marcasite-type CoSe₂ by a Pourbaix diagram (r2SCAN, with tabulated energies of ions and oxides) → maximum fraction of atoms other than O and H dissolved or released as gas at pH 0 between −0.2 and 0.2 V 100 %, volume ratio of oxygen-containing solid products to the parent phase at its least stable potential between −0.2 and 0.2 V at pH 0 0.00, max. ΔG_pbx (pH 0, −0.2 to 0.2 V) 0.22 eV/atom